Calculated properties

[r2SCAN meta-GGA] ErAsTe in #62: V/N = 24.7 Å3/atom; vs measured: volume = 24.27 Å³/atom (153 K, diffraction)
[r2SCAN+U] BeMnCl4 in I-4: V/N = 25.0 Å3/atom
[r2SCAN meta-GGA] Cr3OsO6(OH)2 in #12: V/N = 9.0 Å3/atom
[r2SCAN meta-GGA] half-Heusler HfPtGe in F-43m: V/N = 19.3 Å3/atom
[r2SCAN meta-GGA] Mg3Mn3Fe10As8 in P4mm: V/N = 15.2 Å3/atom
[r2SCAN+rVV10] Ta4Mo4NiSe in #129: V/N = 16.4 Å3/atom
[r2SCAN meta-GGA] LiTlO2 in #141: V/N = 11.9 Å3/atom
[r2SCAN+U] NiNb2O6 in #60: V/N = 11.2 Å3/atom; vs measured: volume = 11.09 Å³/atom (diffraction)
[DFT (PBE)] ScAu2 in I4/mmm: V/N = 18.7 Å3/atom
[r2SCAN+D4] CuTe2Cl in #14: V/N = 27.6 Å3/atom; vs measured: volume = 27.39 Å³/atom (diffraction)
[r2SCAN+U] Mn2O3 in Imm2: V/N = 10.9 Å3/atom; vs measured: Mn2O3 (Ia-3): volume = 10.44 Å³/atom (diffraction)
[r2SCAN meta-GGA] Fe2NiIrPt in #99: V/N = 13.1 Å3/atom
[DFT (PBE)] Ta2WB4 in Immm: V/N = 10.2 Å3/atom
[DFT (PBE)] SmPdSn in #189: V/N = 22.9 Å3/atom; vs measured: SmPdSn (Pnma): volume = 22.48 Å³/atom (diffraction)
[r2SCAN meta-GGA] RhAs2 in Pa-3: V/N = 17.6 Å3/atom
[DFT (PBEsol)] Mn4TiS8 in #12: V/N = 15.3 Å3/atom